r2SCAN+rVV10 predicts that Cu5 O8 in F-43m, #216 (remark: doubtful) has an atomic volume of 10.3 A^3/atom.
PBEsol+U gives F6 Pt1 Zn1 in R-3, #148 an atomic volume of 11.9 A^3/atom. Experiment gives F6 Pt1 Zn1 (R-3) a volume of 12.37 Å³/atom (diffraction).
MACE-MPA-0 (machine-learned potential) predicts that Cu4 Pd1 Sn1 in F-43m, #216 has an atomic volume of 14.1 A^3/atom.
MACE-MPA-0 (machine-learned potential) predicts that V8Mo in I4/mmm has an atomic volume of 13.6 A^3/atom.
MS2 predicts that Ti2MnIn in P4/mmm (at 2 GPa) has an atomic volume of 15.5 A^3/atom.
HSE06 gives Ag2 Hg1 O1 Si1 Te3 in Cm, #8 an atomic volume of 28.8 A^3/atom.
HSE06+D3 predicts that C7H5IO2 in P21 has an atomic volume of 12.1 A^3/atom. Measurements on C7H5IO2 (P21) find a volume of 11.98 Å³/atom (153 K, diffraction).
PET-OMat-S (machine-learned potential) gives Ge2 Ta1 in I4/mmm, #139 an atomic volume of 16.5 A^3/atom. As measured, Ge2 Ta1 (P6222) has a volume of 15.79 Å³/atom (diffraction).